DFT results

LDA run on CdCl2-type NiCl2 (R-3m), at 1.5 GPa finished: min. optical phonon freq. at Γ (imag. as negative) = 190.2 1/cm
PBE+D3(BJ) run on ordered In0.75Ga0.25Te (#156) finished: ΔHf = -0.3 eV per atom
GW (G0W0 from PBE) run on ordered Cd0.5Zn0.5Te (#115) finished: calculated Eg^dir = 1.393 eV
PBEsol run on Al3InN4 (I4/mmm), -1.2% uniaxial strain along [001] finished: calculated Eg^dir = 3.141 eV
PBEsol run on Sn2CdSeTe2 (P3m1) finished: ΔHf = -0.3 eV per atom
PBE run on Co3NiSi8 (Cmmm), -1% biaxial strain in the (010) plane finished: d_max from Si to its first coordination shell = 2.348 angstrom, strain perpendicular to the (010) plane = 1.272 %
BLYP run on NiPd5Ge3 (#38) (remark: doubtful: it includes the strain energy of another functional's geometry) finished: ΔHf = -0.3 eV per atom
RPBE run on cotunnite-type SrH2 (Pnma), -1.2% biaxial strain in the (001) plane finished: hole conductivity effective mass (directional harmonic mean) = 3.325 m0
WC run on chalcopyrite GaCuSe2, at 2 GPa finished: calculated band gap = 0.2 eV [experimental value: GaCuSe2 (chalcopyrite, I-42d) at ambient pressure: band gap = 1.67 eV]
GLLB-SC run on tetragonal NbNaO3 (#127), +1% biaxial strain in the (100) plane finished: calculated band gap = 3.8 eV [experimental value: unstrained NbNaO3 (Pbcm): band gap = 3.48 eV]
PBEsol run on Pb4Zn4S7Se (Cm) finished: atomic volume = 24 A^3/atom
MACE-MPA-0 (machine-learned potential) run on TmNaO2 (#141), +3% biaxial strain in the (001) plane finished: strain energy = 16.27 meV per atom, ⟨σ∥⟩ (tension positive) = 6.265 GPa
PBEsol run on NiCoFe2 (#139) finished: ΔHf = 0.0 eV per atom
PBEsol run on ordered In0.5Ga0.5Sb (#156), at 3 GPa finished: unit cell dimension a = 4.363 angstrom, c = 7.233 angstrom, crystal density = 5.960 g/cm^3, average nearest-neighbor distance = 2.648 angstrom, distance from antimony to the closest atom in its first coordination shell = 2.609 angstrom, d_max from Sb to its first coordination shell = 2.768 angstrom
PBE run on Al3In (Pm-3m) finished: D(E) averaged from about 0.2 eV below to about 0.2 eV above EF = 0.463 states/eV per atom, mean Fermi velocity ⟨vF⟩ = 12.17 10⁵ m/s
PBE run on ZrPbSc2O6 (#31), +3% uniaxial strain along [100] finished: calculated Eg^dir = 3.158 eV
HSE06@PBE run on LiBaLaTeO6 (F-43m), at 16 GPa finished: calculated band gap = 5.9 eV
CHGNet 0.3.0 (machine-learned potential) run on 2H-NbLiS2, -1.2% uniaxial strain along [11-20] (remark: without LO-TO splitting) finished: maximum zone-center phonon frequency (no LO-TO splitting) = 311 1/cm
PBEsol run on FeNiBP (Pm) finished: atomic volume = 9 A^3/atom
PBEsol run on hexagonal TiB2 finished: D(E) averaged from about 0.2 eV below to about 0.2 eV above EF = 0.134 states/eV per atom, Hill shear modulus = 270.7 GPa, E_Hill = 606.0 GPa, elastic constant C11 = 677.9 GPa, elastic constant C12 = 69.99 GPa, elastic constant C13 = 109.8 GPa [experimental value: shear modulus = 263 GPa (isotropic average), Young's modulus = 540 GPa (ceramic, density 4.5 g/cm3), C11 = 660 GPa (single crystal, dynamic resonance), C12 = 48.98 GPa (single crystal, 300 K), C13 = 98.4 GPa (single crystal, 300 K, rectangular parallelepiped resonance)]
PBEsol run on Zr2AlLiO6 (#25) (remark: doubtful) finished: hole conductivity effective mass (directional harmonic mean) = 1.902 m0
PBEsol run on AgNb (#123), +3% biaxial strain in the (001) plane finished: calculated band gap = 0.0 eV
PBE run on ordered Sn0.625Si0.375 (#215) (remark: doubtful; without LO-TO splitting) finished: maximum zone-center phonon frequency (no LO-TO splitting) = 313 1/cm
PBE run on NbAs (#194) finished: min. optical phonon freq. at Γ (imag. as negative) = 181.0 1/cm